Simulation summary

ilmenite MgTiO3 by PET-OMat-S+D3(BJ) (machine-learned potential) -> average volume per atom 10.3 Å3/atom [experimental value: volume 10.25 Å³/atom (diffraction)]
MnCo2Ga3 (space group P4/mmm) by HSEsol (remark: doubtful: the cell isn't fully relaxed) -> average volume per atom 12.3 Å3/atom
MgIn3 (space group Fmmm) by HSE12s -> average volume per atom 24.8 Å3/atom
YNbO4 (space group P2/c), -2.4% strain applied along the [100] axis by r2SCAN -> average volume per atom 12.1 Å3/atom [experimental value: unstrained YNbO4 (C2/c): volume 12.22 Å³/atom (diffraction)]